When ZnO in F-43m is calculated with DFT-HSE06, the computed direct gap E_g^dir is 2.38 eV, the theoretical density is 5.66 g/cm^3 and the decomposition energy ΔE_d (compound minus competing phases) is 11 meV/atom. When it is measured, the band gap is 3.27 eV (zinc blende). When ZnO (wurtzite, P63mc) is measured, the density is 5.7 g/cm³ (300 K).
We ran QSGW with the vertex on rhombohedral In₂(CN₂)₃ in R3̄c and found that its E_g (QSGW with vertex corrections) is 4.88 eV and its E_g^dir (QSGW + vertex) is 4.88 eV.
We ran DFT-PBEsol on the (10-14) surface of Sc3WRe5 in R-3m and found that its surface energy σ is 2.9 J/m2.
We ran r2SCAN+rVV10 on monoclinic Cs₃Sc₈S₁₂ in P2/m and found that its ΔH_f is -2.1 eV per atom.
We ran DFT-r2SCAN on Y4ON3 in I4/mmm and found that its computed band-gap energy is 0.0 eV.
We ran r2SCAN+rVV10 on orthorhombic RbInTeSe in Fmmm and found that its magnetization M is 0.0 μB per atom.
When a neutral missing Zn atom (Va_{Zn}) in hexagonal V₂ZnN in P6₃/mmc is calculated with DFT-r2SCAN, the change in total supercell magnetisation on introducing a vacancy is 0.00 μB.
We ran DFT-r2SCAN on orthorhombic MnCo₆Al₅ in Cmmm and found that its largest atomic magnetic moment is 3.20 μB, its magnetisation μ_0M is 0.00 T, its abs(P(E_F)) is 0.00 % and its magnetic energy difference ΔE = E_other − E_FM (lowest-energy other order) is -10 meV per magnetic atom.
We ran DFT-r2SCAN on tetragonal HfZnAsN in P4/nmm and found that its theoretical density is 8.60 g/cm^3 and its cohesive energy is 4.81 eV per atom.
When the (100) surface plane of monoclinic SrLaMgSbO₆ in P2₁ is calculated with DFT-r2SCAN, the surface energy σ is 1.5 J/m2.
When orthorhombic rubidium tribromide in Pnma is calculated with DFT-HSE06, the computed band-gap energy is 3.2 eV.
We ran DFT-r2SCAN on triclinic MgHfGe₃O₉ in P1̄ and found that its optical dielectric constant calculated with r2SCAN is 3.98.
We ran the study of adsorption in HSE06+D4 (starting from r2SCAN's structures) on the (111) surface plane of cubic Ge₁₂Si₅ in Fd3̄m (slab: large) and found that its adsorption energy of hydrogen from HSE06 with the D4 dispersion correction is -0.29 eV.
We ran DFT-r2SCAN on arsenopyrite-type cobalt diantimonide (spin-restricted) and found that its theoretical density is 8.33 g/cm^3, its cohesive energy is 3.34 eV per atom and its density of states at the Fermi energy is 0.119 per eV per atom. Experimentally, CoSb2 (P21/c) has a density of 8.34 g/cm³ (300 K).
When cubic bismuth sesquioxide in I2₁3 is calculated with DFT-HSE06, the ΔH_f is -1.0 eV per atom. Experiment gives Bi2O3 (P21/c) a formation enthalpy of -1.183 eV/atom (298 K, Kubaschewski thermochemical tables).
We ran r2SCAN+rVV10 on rhombohedral magnesium thioaluminate in R3̄m and found that its ΔH_f is -1.4 eV per atom.
When monoclinic Na₃AlTe₃ in P2₁/c is calculated with r2SCAN+rVV10, the bulk elastic modulus is 19 GPa.
When monoclinic La₂NdCuAl₂O₉ in P2/c is calculated with DFT-r2SCAN, the volume per atom is 11 Å³/atom.
When (CS2)(S12) in R-3m is calculated with DFT-HSE06, the computed direct gap E_g^dir is 3.50 eV.
We ran DFT-HSE06 on rhombohedral ordered ZrSe₀.₇₅S₁.₂₅ in R3m and found that its computed direct gap E_g^dir is 0.84 eV.
When cubic LaCuO₃ in Im3̄ is calculated with DFT-r2SCAN, the volume per atom is 11 Å³/atom. In experiments on LaCuO3 (P4/mmm), the volume is 11.59 Å³/atom (diffraction).
When hexagonal tin(II) oxide in P6₃mc is calculated with DFT-HSE06, the computed direct gap E_g^dir is 2.27 eV. Measurements on SnO (P4/nmm) find a smallest direct gap of 2.27 eV.
We ran r2SCAN, against HSE06's band edges on Ni on Cu's site in LiCuAl2S4 in Pmn21 and found that its donor depth below E_c is 2.42 eV, its acceptor ionization energy is 2.67 eV, its min(E_T − E_V, E_C − E_T) for the deepest defect level is 1.06 eV, its acceptor-related emission peak energy is 2.14 eV and its classical capture barrier is 3.98 eV.
When tetragonal ZnAl₂SnP₄ in I4̄2m is calculated with DFT-r2SCAN, the bulk elastic modulus is 82 GPa.